{"formula": "ZrNbCN", "sg": "R3m", "case": "on the lattice of TiNbCN", "xc": "DFT-PBE", "DOS within ~0.2 eV of E_F [states/eV per atom]": 0.285, "average Fermi velocity [10⁵ m/s]": 7.610}
{"formula": "TaNb2CN2", "sg": "Imm2", "xc": "DFT-PBE", "DOS within ~0.2 eV of E_F [states/eV per atom]": 0.286}
{"formula": "La2PtCdGe2", "sg": "P-6m2", "xc": "LAK", "remark": "doubtful", "DOS within ~0.2 eV of E_F [states/eV per atom]": 0.334}
{"formula": "NiAs-type molybdenum mononitride", "sg": "P63/mmc", "xc": "DFT (r2SCAN)", "DOS within ~0.2 eV of E_F [states/eV per atom]": 0.443, "average Fermi velocity [10⁵ m/s]": 7.307}
{"formula": "MgHg2ZnO4", "sg": "Pmmm", "xc": "DFT-PBEsol", "DOS within ~0.2 eV of E_F [states/eV per atom]": 0.166}
{"formula": "fcc copper", "xc": "DFT-PBEsol", "DOS within ~0.2 eV of E_F [states/eV per atom]": 0.297, "average Fermi velocity [10⁵ m/s]": 10.96, "polycrystalline shear modulus in the Voigt-Reuss-Hill approximation [GPa]": 58.57, "aggregate Young's modulus Y (VRH) [GPa]": 157.0, "elastic constant C11 [GPa]": 203.8, "elastic constant C12 [GPa]": 144.0, "experiment": "shear modulus = 46.4 GPa (polycrystal, 293 K, annealed electrolytic copper), Young's modulus = 124 GPa (fcc), C11 = 168 GPa (single crystal, 300 K), C12 = 121.4 GPa (cubic, single crystal, 298 K)"}
{"formula": "LaNi3Pb2", "sg": "P6/mmm", "case": "at 3 GPa", "xc": "DFT-PBEsol", "DOS within ~0.2 eV of E_F [states/eV per atom]": 1.106}
{"formula": "Hf2PdH2", "sg": "I4/mmm", "case": "+1.5% biaxial strain in the (001) plane", "xc": "DFT-PBE", "DOS within ~0.2 eV of E_F [states/eV per atom]": 0.701, "E(ε) − E(0) [meV per atom]": 2.054, "⟨σ_∥⟩ (tension positive) [GPa]": 1.415}
{"formula": "hcp yttrium", "sg": "P63/mmc", "xc": "SCAN", "DOS within ~0.2 eV of E_F [states/eV per atom]": 1.874, "average Fermi velocity [10⁵ m/s]": 2.777}
{"formula": "Na2V2O3S3", "sg": "R3", "case": "on the lattice of Na2Ta2O3S3", "xc": "DFT (r2SCAN)", "DOS within ~0.2 eV of E_F [states/eV per atom]": 0.484, "spin polarisation in the vicinity of the Fermi level [%]": 56.62, "largest single-site spin moment (m_max) [μB]": 1.430}
{"formula": "Ag3In3AuSb", "sg": "Pmm2", "xc": "PBE+SOC", "remark": "doubtful: the k-mesh, or the interpolation on it, may be too coarse", "DOS within ~0.2 eV of E_F [states/eV per atom]": 0.330}
{"formula": "Zr5Nb", "sg": "Pmmm", "xc": "DFT-PBE", "DOS within ~0.2 eV of E_F [states/eV per atom]": 1.470}
{"formula": "CoAg", "sg": "P-6m2", "case": "-3% uniaxial strain along [11-20]", "xc": "DFT (r2SCAN)", "DOS within ~0.2 eV of E_F [states/eV per atom]": 0.477, "average Fermi velocity [10⁵ m/s]": 5.733, "spin polarisation in the vicinity of the Fermi level [%]": -46.28, "largest single-site spin moment (m_max) [μB]": 2.003}
{"formula": "LiAg2H6", "sg": "P321", "case": "+3% biaxial strain in the (10-10) plane", "xc": "DFT (LDA)", "DOS within ~0.2 eV of E_F [states/eV per atom]": 0.111, "E(ε) − E(0) [meV per atom]": 4.296, "⟨σ_∥⟩ (tension positive) [GPa]": 2.648}
{"formula": "body-centered cubic silver", "xc": "DFT (r2SCAN)", "remark": "doubtful", "DOS within ~0.2 eV of E_F [states/eV per atom]": 0.271}
{"formula": "SnSeTe", "sg": "P63mc", "case": "on the lattice of MoSeTe", "xc": "r2SCAN+rVV10", "DOS within ~0.2 eV of E_F [states/eV per atom]": 0.576}
{"formula": "ScIn2P2As", "sg": "P-6m2", "xc": "DFT (r2SCAN)", "DOS within ~0.2 eV of E_F [states/eV per atom]": 0.091}
{"formula": "MnFe", "sg": "P4/nmm", "case": "-1.5% biaxial strain in the (001) plane", "xc": "DFT (LDA)", "DOS within ~0.2 eV of E_F [states/eV per atom]": 1.448, "average Fermi velocity [10⁵ m/s]": 2.154, "spin polarisation in the vicinity of the Fermi level [%]": 34.18, "largest single-site spin moment (m_max) [μB]": 2.014}
{"formula": "Ta2CrN3", "sg": "P-6m2", "case": "at 4 GPa", "xc": "DFT (LDA)", "remark": "doubtful", "DOS within ~0.2 eV of E_F [states/eV per atom]": 0.444}
{"formula": "YHfRu2", "sg": "P4/mmm", "case": "-2.4% biaxial strain in the (001) plane", "xc": "rVV10", "DOS within ~0.2 eV of E_F [states/eV per atom]": 0.402, "average Fermi velocity [10⁵ m/s]": 6.976}
{"formula": "CoNiSi4", "sg": "R-3m", "case": "-2% biaxial strain in the (0001) plane", "xc": "DFT (LDA)", "DOS within ~0.2 eV of E_F [states/eV per atom]": 0.175, "E(ε) − E(0) [meV per atom]": 12.86, "⟨σ_∥⟩ (tension positive) [GPa]": -8.408}
{"formula": "fcc nickel", "xc": "DFT (LDA)", "DOS within ~0.2 eV of E_F [states/eV per atom]": 1.694, "average Fermi velocity [10⁵ m/s]": 2.799, "spin polarisation in the vicinity of the Fermi level [%]": -78.51, "largest single-site spin moment (m_max) [μB]": 0.627, "intraband plasma frequency ω_p (isotropic average) [eV]": 7.188, "(ρλ)_avg over directions [10⁻¹⁶ Ω m²]": 3.830, "experiment": "ordered moment = 0.6 μB (for Ni, reduced to saturation at 0 K), plasma energy = 4.9 eV; Ni (Fm-3m): product of resistivity and mean free path = 18.3 10⁻¹⁶ Ω m² (film, 295 K, by Fuchs' model, Fuchs-Sondheimer fit of resistivity against thickness)"}
{"formula": "ilmenite TiFeO3", "sg": "R-3", "xc": "DFT-PBE", "DOS within ~0.2 eV of E_F [states/eV per atom]": 0.391, "spin polarisation in the vicinity of the Fermi level [%]": -100, "largest single-site spin moment (m_max) [μB]": 3.614, "experiment": "ordered moment = 4 μB (ilmenite, for Fe)"}
{"formula": "YNi2Si2", "sg": "I4/mmm", "case": "at 4 GPa", "xc": "DFT-PBE", "DOS within ~0.2 eV of E_F [states/eV per atom]": 0.597}
{"formula": "WMoRu2Co4", "sg": "Amm2", "case": "+3% biaxial strain in the (001) plane, other dimensions held", "xc": "WC", "DOS within ~0.2 eV of E_F [states/eV per atom]": 0.880}
{"formula": "Hf2ZrTi2N5", "sg": "R-3m", "xc": "DFT-PBE", "DOS within ~0.2 eV of E_F [states/eV per atom]": 0.397}
{"formula": "CoNiB2", "sg": "Pmn21", "xc": "PW91", "DOS within ~0.2 eV of E_F [states/eV per atom]": 0.464}
{"formula": "SrSnNbTiO6", "sg": "F-43m", "case": "+1.5% biaxial strain in the (001) plane", "xc": "DFT (r2SCAN)", "DOS within ~0.2 eV of E_F [states/eV per atom]": 0.271}
{"formula": "La6ZnPbC2", "sg": "P4/mmm", "xc": "DFT-PBEsol", "DOS within ~0.2 eV of E_F [states/eV per atom]": 0.909}
{"formula": "TiWAl6", "sg": "P4/mmm", "case": "-1.6% biaxial strain in the (001) plane", "xc": "WC", "DOS within ~0.2 eV of E_F [states/eV per atom]": 0.324}
{"formula": "epsilon-Ag3Sn", "sg": "Pmmn", "case": "+0.8% uniaxial strain along [001]", "xc": "r2SCAN+rVV10", "DOS within ~0.2 eV of E_F [states/eV per atom]": 0.284}
{"formula": "211 MAX phase Nb2AlC", "xc": "DFT (r2SCAN)", "DOS within ~0.2 eV of E_F [states/eV per atom]": 0.367}